Computed values

formula & space group & method & result & experimental value \\
\hline
Y5Ga3 & P63/mcm & DFT (r2SCAN) & largest atomic magnetic moment 0.08 Bohr magnetons; net magnetization 0.05 T; magnitude of the spin polarisation of the Fermi-level density of states 1 % & - \\
Hf2FeAl3 & R-3m & DFT (r2SCAN) & largest atomic magnetic moment 2.47 Bohr magnetons; net magnetization 0.22 T; magnitude of the spin polarisation of the Fermi-level density of states 7 %; energy by which FM order is favored over the best competing order 23 meV per magnetic atom & - \\
rhombohedral lanthanum nickel manganite & R$\bar{3}$, rhombohedral & DFT (r2SCAN) & largest atomic magnetic moment 2.63 Bohr magnetons; net magnetization 0.50 T; energy by which FM order is favored over the best competing order 28 meV per magnetic atom & La2NiMnO6 (P21/c): saturation moment per atom 0.424 μB (polycrystal, magnetisation at 5 K and 5 T); La2NiMnO6 (double perovskite): ordered moment 3 μB (ceramic, for Mn, neutron diffraction) \\
AlMoO$_3$ & P2$_1$/m, monoclinic & DFT (r2SCAN) & largest atomic magnetic moment 0.85 Bohr magnetons; net magnetization 0.00 T & - \\
CeFe2Ga8 & Pbam & DFT (r2SCAN) & largest atomic magnetic moment 2.04 Bohr magnetons; net magnetization 0.00 T; magnitude of the spin polarisation of the Fermi-level density of states 0.00 % & - \\
BiMg$_2$MnO$_6$ & P1, triclinic & r2SCAN+U & largest atomic magnetic moment 3.32 Bohr magnetons; net magnetization 0.00 T; energy by which FM order is favored over the best competing order -18 meV per magnetic atom & - \\
LiV$_4$O$_{10}$ & Pm, monoclinic & r2SCAN+U & largest atomic magnetic moment 0.64 Bohr magnetons; net magnetization 0.00 T; energy by which FM order is favored over the best competing order -18 meV per magnetic atom & - \\
CdMnAl4Se8 & P-4 & r2SCAN+rVV10 & largest atomic magnetic moment 4.32 Bohr magnetons; net magnetization 0.00 T; energy by which FM order is favored over the best competing order -3 meV per magnetic atom & - \\
MnVO$_4$ & Imma, orthorhombic & hybrid DFT (HSE06) & largest atomic magnetic moment 3.28 Bohr magnetons; net magnetization 0.00 T; energy by which FM order is favored over the best competing order -42 meV per magnetic atom & - \\
Ni$_5$O$_8$ & R$\bar{3}$m, rhombohedral & r2SCAN+U & largest atomic magnetic moment 1.67 Bohr magnetons; net magnetization 0.00 T; energy by which FM order is favored over the best competing order -106 meV per magnetic atom & - \\
CuHgMn$_2$O$_6$ & C2/m, monoclinic & r2SCAN+U & largest atomic magnetic moment 2.62 Bohr magnetons; net magnetization 0.00 T; energy by which FM order is favored over the best competing order -37 meV per magnetic atom & - \\
Zn$_2$Ni$_3$SbO$_8$ & R$\bar{3}$m, rhombohedral & DFT (r2SCAN) & largest atomic magnetic moment 1.41 Bohr magnetons; net magnetization 0.00 T; magnitude of the spin polarisation of the Fermi-level density of states 0.00 %; energy by which FM order is favored over the best competing order -8 meV per magnetic atom & - \\